Calculated properties

Formula, Space group, System, Method, Remark, Result, measured
InScS2, R-3m, -, r2SCAN+rVV10, -, D_calc 4.17 g cm⁻³; energy above the lowest-energy combination of other phases 47 meV per atom; crystal binding energy relative to isolated atoms 4.77 eV per atom, -
Zr3Os3BP2, P-62m, (10-11) surface, DFT (PBEsol), -, vacuum work function 4.05 eV, -
Ti2HfScN4, R3m, -, DFT (r2SCAN), -, B0 262 GPa, -
TiRh2Te6, P-3m1, -, r2SCAN+D4, -, formation energy per atom -0.55 eV per atom, -
Li2AgCdC8, P-6m2, (0001) surface, DFT (r2SCAN), -, specific surface energy 0.12 J m-2, -
In4Y2O9, P-3c1, -, hybrid DFT (HSE06), -, computed minimum direct band gap 3.10 eV, -
BeZn3Te4, P63mc, -, HSE06 with spin-orbit coupling, -, computed bandgap energy 2.31 eV, -
Cs8(NO2)(N3)7, Pc, -, DFT (r2SCAN), -, shear modulus 6 GPa; E-modulus 16 GPa, -
Cu4CoGe, P21/m, NSP calculation, DFT (r2SCAN), -, volume 11.6 A^3/atom, -
InHg2AgSe4, Cm, -, r2SCAN+rVV10, -, equilibrium crystal shape (ECS) elongation 1.35; flatness of the Wulff polyhedron 1.04; area fraction of the dominant facet family in the Wulff shape 22 %; average surface energy of the equilibrium crystal shape 0.36 J m-2; formation energy of a 5 nm nanoparticle -0.266 eV per atom; Wadell sphericity of the Wulff polyhedron 0.94, -
Mg3Ba5Na2H18, R-3, -, an estimate of Ce³⁺'s light (r2SCAN+U ΔSCF and a learned potential's force constants), -, predicted Stokes shift ΔS of the Ce³⁺ activator 0.34 eV; estimated FWHM of each of the two Ce³⁺ emission bands at room temperature 288 meV, -
geikielite (MgTiO3), R-3, -, r2SCAN+U, -, shear modulus 96 GPa; E-modulus 243 GPa, -
CsMg6BF16, C2/m, -, DFT (r2SCAN), -, B0 43 GPa, -
cobalt monophosphide, P21/c, (100)-oriented surface, DFT (r2SCAN), -, vacuum work function 5.23 eV, -
bismuth orthoborate, P213, -, HSE06 with spin-orbit coupling, -, "ΔEg (smallest vertical gap minus band gap, HSE06 with SOC) 0.15 eV; SOC-induced band gap narrowing (HSE06) 0.62 eV", -
CaAu3Al7, R-3c, -, DFT (r2SCAN), -, D_calc 6.85 g cm⁻³; energy above the lowest-energy combination of other phases 13 meV per atom; crystal binding energy relative to isolated atoms 3.90 eV per atom; N(EF) 0.41 per eV per atom, -
Ba4GeO3, Cmcm, -, DFT (r2SCAN), -, D_calc 5.73 g cm⁻³; crystal binding energy relative to isolated atoms 4.79 eV per atom; N(EF) 0.04 per eV per atom, -
moncheite (platinum ditelluride), -, -, r2SCAN+rVV10, -, formation energy per atom -0.43 eV per atom, "formation enthalpy -81 kJ/mol (powder, 298.15 K, calorimetry)"
GaFe6, R-3m, (01-18)-oriented surface, DFT (r2SCAN), -, specific surface energy 2.36 J m-2, -
CoNi2NaO6, Cm, -, r2SCAN+U+rVV10, -, volume 11.1 A^3/atom, -
Be4Pt8Zr, I4/mmm, (101)-oriented surface, DFT (r2SCAN), -, specific surface energy 1.73 J m-2, -
Os6Hf2Lu, R-3m, -, DFT (r2SCAN), -, magnetization M 0.00 μB/atom, -
Na3C2As, R-3m, -, "a learned potential, on a structure that the potential relaxed and DFT didn't", -, "volume after relaxation with a machine-learning interatomic potential instead of DFT 19.35 A^3/atom; MLIP formation energy (MLIP-relaxed structure, no DFT relaxation) -0.309 eV per atom; energy relative to competing phases from a machine-learning potential, on a geometry optimized with the potential but not with DFT 34 meV per atom", -
Y2CO, I41/amd, (100)-oriented surface, RPBE, -, ΔE_N (RPBE) -0.54 eV, -
La2BaO2N, P-3m1, (01-11)-oriented surface, r2SCAN+rVV10, -, vacuum work function 2.46 eV, -
ZnCdCaAs2, P3m1, -, DFT (r2SCAN), -, donor level depth EC − ED (hydrogenic model) 4.1 meV; orbit radius of a donor electron in the hydrogenic model 79.5 angstrom; effective static dielectric constant seen by a point charge 21.9, -
NiTiH3, Cmcm, -, DFT (r2SCAN), -, formation energy per atom -0.35 eV per atom, -
Y2SrSe4, Pnma, -, r2SCAN+rVV10, -, formation energy per atom -2.28 eV per atom, -
Na4Pt4Cu3Ag, C2/m, -, DFT (r2SCAN), -, volume 16.9 A^3/atom, -
RuRe5N2, Pmm2, -, DFT (r2SCAN), -, volume 12.1 A^3/atom, -
V4Cu3Ag9O16, P1, -, DFT (r2SCAN), -, B0 71 GPa, -
thallium(I) tungstate, C2221, (001)-oriented surface, r2SCAN+rVV10, may be polar, specific surface energy 0.44 J m-2, -